First-principles data

Experimentally, CdS (F-43m) has a highest zone-centre phonon of 246 cm⁻¹ (film, 4.1 nm, 100 K, in situ resonant Raman). Calculations on rock-salt CdS [Fm-3m] (+1.5% [001] uniaxial strain) with HSE (remark: without LO-TO splitting) yield a highest optical phonon frequency at Γ of 137 cm^-1.

With SOGGA11, we obtain for cubic antiperovskite Ca$_{3}$GeO (at p = 4 GPa) (remark: without LO-TO splitting) a highest optical phonon frequency at Γ of 344 cm^-1.